[r²SCAN+SOC] C3 Si4 Sn3 [R3m], +2% (0001) biaxial strain: mean atomic volume = 18.5 Å³ per atom
[r2SCAN meta-GGA] La1 Ni2 Si1 [R-3m]: mean atomic volume = 17.4 Å³ per atom [expt.: volume = 17.63 Å³/atom (293 K, diffraction)]
[DFT (PBEsol)] Be1 Os1 Pb1 [I4mm]: mean atomic volume = 15.6 Å³ per atom
[MACE-MPA-0 (machine-learned potential)] Pd1 Pt2 Sn1 [P4/mmm]: mean atomic volume = 16.7 Å³ per atom